First-principles data

| Formula | Space group | Case | Method | Remark | Result | observed |
|---|---|---|---|---|---|---|
| monoclinic C3H9Br2IS | C2/c, monoclinic | - | DFT-PBEsol | - | lattice constant a 14.86 Å; length of lattice vector b 9.826 Å; c lattice constant 14.85 Å; ρ_calc 2.462 g/cm3; mean NN distance 1.444 Å; conventional unit cell angle β 115.0 degrees | a = 15.057, b = 9.757, c = 14.982 Å (single crystal, 293 K, single-crystal X-ray diffraction, on the paper's own axes) |
| monoclinic Zr2TaTe6 | C2/m, monoclinic | - | rev-vdW-DF2 | - | lattice constant a 15.03 Å; length of lattice vector b 3.833 Å; c lattice constant 9.456 Å; ρ_calc 7.278 g/cm3; mean NN distance 2.854 Å; conventional unit cell angle β 109.0 degrees | - |
| orthorhombic BaMgAg2Al | F222, orthorhombic | I-4m2 order | DFT-r2SCAN | - | lattice constant a 6.387 Å; length of lattice vector b 6.424 Å; c lattice constant 12.19 Å; ρ_calc 5.371 g/cm3; mean NN distance 2.899 Å | - |
| trigonal NiRuF6 | P312, trigonal | -3% uniaxial strain along [1-100] | DFT-r2SCAN | - | lattice constant a 4.717 Å; c lattice constant 4.655 Å; ρ_calc 4.976 g/cm3; mean NN distance 1.939 Å; d_min(Ru–first shell) 1.932 Å; largest Ru–ligand distance in the first coordination shell 1.935 Å | - |
| monoclinic Mo2S3 | P2_1/m, monoclinic | +2.25% biaxial strain in the (001) plane | DFT-r2SCAN | - | lattice constant a 6.279 Å; length of lattice vector b 3.278 Å; c lattice constant 8.580 Å; ρ_calc 5.572 g/cm3; mean NN distance 2.384 Å; d_min(Mo–first shell) 2.326 Å | unstrained Mo2S3 (monoclinic, P21/m): density = 5.91 g/cm³ |
| FeNi2Au | R-3m | -1.5% biaxial strain in the (0001) plane | DFT-r2SCAN | - | lattice constant a 2.671 Å; c lattice constant 24.99 Å; ρ_calc 11.95 g/cm3; mean NN distance 2.496 Å; d_min(Au–first shell) 2.671 Å; largest Au–ligand distance in the first coordination shell 2.749 Å | - |
| monoclinic GeIBr2 | C2/m, monoclinic | - | HSE06+D3 | - | lattice constant a 7.240 Å; length of lattice vector b 12.04 Å; c lattice constant 8.202 Å; ρ_calc 3.545 g/cm3; mean NN distance 2.345 Å; conventional unit cell angle β 109.6 degrees | - |
| rhombohedral RuCu3Al3 | R3m, rhombohedral | - | DFT-r2SCAN | - | lattice constant a 2.750 Å; c lattice constant 43.18 Å; ρ_calc 6.566 g/cm3; mean NN distance 2.537 Å | - |
| tetragonal VCuGa2 | P4/mmm, tetragonal | - | DFT-PBEsol | - | lattice constant a 3.832 Å; c lattice constant 3.592 Å; ρ_calc 7.994 g/cm3; mean NN distance 2.626 Å | - |
| monoclinic MnIrO4 | P2/m, monoclinic | -2% biaxial strain in the (100) plane | r2SCAN+rVV10 | doubtful | lattice constant a 4.727 Å; length of lattice vector b 2.936 Å; c lattice constant 5.044 Å; ρ_calc 7.894 g/cm3; mean NN distance 1.918 Å; d_min(Mn–first shell) 1.893 Å | - |
| hexagonal Co3Ni | P-6m2, hexagonal | +1% biaxial strain in the (0001) plane | DFT-PBEsol | - | lattice constant a 2.487 Å; c lattice constant 7.926 Å; ρ_calc 9.212 g/cm3; mean NN distance 2.444 Å; d_min(Ni–first shell) 2.454 Å; largest Ni–ligand distance in the first coordination shell 2.487 Å | - |
| monoclinic Pb2HgO2Cl2 | C2/m, monoclinic | - | r2SCAN+rVV10 | - | lattice constant a 11.79 Å; length of lattice vector b 3.911 Å; ρ_calc 7.882 g/cm3; mean NN distance 2.421 Å; conventional unit cell angle β 123.1 degrees | - |
| MnFeSn | Pnma | -3.6% biaxial strain in the (001) plane | DFT-PBEsol | - | lattice constant a 5.092 Å; length of lattice vector b 4.011 Å; c lattice constant 8.153 Å; ρ_calc 9.155 g/cm3; mean NN distance 2.551 Å; d_min(Mn–first shell) 2.618 Å | - |
| orthorhombic Co5Ga3 | Cmmm, orthorhombic | - | DFT-PBEsol | - | lattice constant a 5.749 Å; length of lattice vector b 7.917 Å; c lattice constant 3.944 Å; ρ_calc 9.321 g/cm3; mean NN distance 2.417 Å | - |
| orthorhombic C2H2N2O | Pnma, orthorhombic | at 3 GPa | HSE06+D3 | - | lattice constant a 8.376 Å; length of lattice vector b 4.735 Å; c lattice constant 6.852 Å; ρ_calc 1.712 g/cm3; mean NN distance 1.117 Å; d_min(C–first shell) 1.149 Å | C2H2N2O (Pnma): a = 8.519, b = 5.427, c = 7.235 Å (single crystal, 293 K, single-crystal X-ray diffraction, on the paper's own axes) |
| monoclinic Mn2CoS2O4 | Cm, monoclinic | -1.6% uniaxial strain along [010] | r2SCAN+rVV10 | - | lattice constant a 15.41 Å; length of lattice vector b 2.841 Å; c lattice constant 5.274 Å; ρ_calc 4.272 g/cm3; mean NN distance 1.970 Å; d_min(Co–first shell) 1.888 Å | - |
| monoclinic InSe | C2/m, monoclinic | -1.5% biaxial strain in the (100) plane | HSE06+D3 | - | lattice constant a 11.60 Å; length of lattice vector b 4.012 Å; c lattice constant 5.030 Å; ρ_calc 5.856 g/cm3; mean NN distance 2.656 Å; d_min(Se–first shell) 2.656 Å | unstrained InSe (phase not stated): density = 5.55 g/cm³ |
| spinel Ni2GeO4 | - | - | DFT-HSE06 | - | lattice constant a 8.228 Å; ρ_calc 6.057 g/cm3; mean NN distance 1.857 Å; d_min(Ge–first shell) 1.775 Å; largest Ge–ligand distance in the first coordination shell 1.775 Å | a = 8.221 Å (spinel) |
| FeGe2 | C2/m | - | DFT-PBEsol | - | lattice constant a 8.666 Å; length of lattice vector b 3.060 Å; c lattice constant 7.174 Å; ρ_calc 8.034 g/cm3; mean NN distance 2.399 Å; conventional unit cell angle β 119.1 degrees | FeGe2 (tetragonal, I4/mcm): density = 7.7 g/cm³ |
| Mn3Sn | Fm-3m | - | DFT-PBEsol | not the ground state | lattice constant a 6.027 Å; ρ_calc 8.602 g/cm3; mean NN distance 2.610 Å; d_min(Mn–first shell) 2.610 Å; largest Mn–ligand distance in the first coordination shell 2.610 Å | - |
| monoclinic PtVMoS6 | Cm, monoclinic | at 1 GPa | r2SCAN+rVV10 | - | lattice constant a 12.20 Å; length of lattice vector b 3.313 Å; c lattice constant 7.987 Å; ρ_calc 5.658 g/cm3; mean NN distance 2.352 Å; d_min(S–first shell) 2.311 Å | - |
| Zr3IrCoNiAl3 | P-6 | - | DFT-r2SCAN | - | lattice constant a 7.025 Å; c lattice constant 3.416 Å; ρ_calc 7.558 g/cm3; mean NN distance 2.573 Å | - |
| HgO | P3221 | - | HSE06+D3 | - | lattice constant a 3.675 Å; c lattice constant 8.852 Å; ρ_calc 10.42 g/cm3; mean NN distance 2.031 Å; d_min(Hg–first shell) 2.031 Å; largest Hg–ligand distance in the first coordination shell 2.031 Å | a = 3.577, c = 8.681 Å (diffraction), density = 11.14 g/cm³ (trigonal) |
| trigonal MoW2Se3Te3 | P3m1, trigonal | at 4 GPa | r2SCAN+rVV10 | - | lattice constant a 3.380 Å; c lattice constant 19.64 Å; ρ_calc 9.258 g/cm3; mean NN distance 2.614 Å; d_min(Te–first shell) 2.704 Å; largest Te–ligand distance in the first coordination shell 2.734 Å | - |
| orthorhombic SbAl4PAs4 | Imm2, orthorhombic | at 4 GPa | DFT-r2SCAN | - | lattice constant a 3.939 Å; length of lattice vector b 3.947 Å; c lattice constant 29.59 Å; ρ_calc 4.045 g/cm3; mean NN distance 2.429 Å; d_min(Sb–first shell) 2.741 Å | - |
| orthorhombic FeC4O4 | Ibam, orthorhombic | - | r2SCAN+rVV10 | - | lattice constant a 6.614 Å; length of lattice vector b 13.61 Å; c lattice constant 5.425 Å; ρ_calc 2.284 g/cm3; mean NN distance 1.223 Å | - |
| Pb4SSe2Te | C2/m | -0.75% biaxial strain in the (001) plane | DFT-r2SCAN | - | lattice constant a 14.49 Å; length of lattice vector b 4.363 Å; c lattice constant 7.648 Å; ρ_calc 8.004 g/cm3; mean NN distance 3.061 Å; d_min(S–first shell) 3.016 Å | - |
| tetragonal VN | I4_1md, tetragonal | - | DFT-r2SCAN | - | lattice constant a 2.677 Å; c lattice constant 9.509 Å; ρ_calc 6.332 g/cm3; mean NN distance 2.048 Å | VN (Fm-3m): density = 6 g/cm³ |
| orthorhombic Zr2NbMoS8 | Imm2, orthorhombic | - | r2SCAN+D3(BJ) | - | lattice constant a 3.411 Å; length of lattice vector b 24.48 Å; c lattice constant 5.910 Å; ρ_calc 4.226 g/cm3; mean NN distance 2.471 Å | - |
| tetragonal BaSrTi2Sn4O12 | I4mm, tetragonal | -1% biaxial strain in the (001) plane | DFT-PBEsol | - | lattice constant a 5.574 Å; c lattice constant 16.88 Å; ρ_calc 6.256 g/cm3; mean NN distance 2.071 Å; d_min(Ba–first shell) 2.676 Å; largest Ba–ligand distance in the first coordination shell 3.022 Å | - |
| tetragonal Cd5OTe4 | I-4m2, tetragonal | at 1 GPa | DFT-r2SCAN | - | lattice constant a 4.468 Å; c lattice constant 29.62 Å; ρ_calc 6.115 g/cm3; mean NN distance 2.654 Å; d_min(Te–first shell) 2.798 Å; largest Te–ligand distance in the first coordination shell 2.825 Å | - |
| tetragonal Co5Ni3 | I-4m2, tetragonal | - | DFT-PBEsol | - | lattice constant a 3.479 Å; c lattice constant 13.75 Å; ρ_calc 9.398 g/cm3; mean NN distance 2.437 Å | - |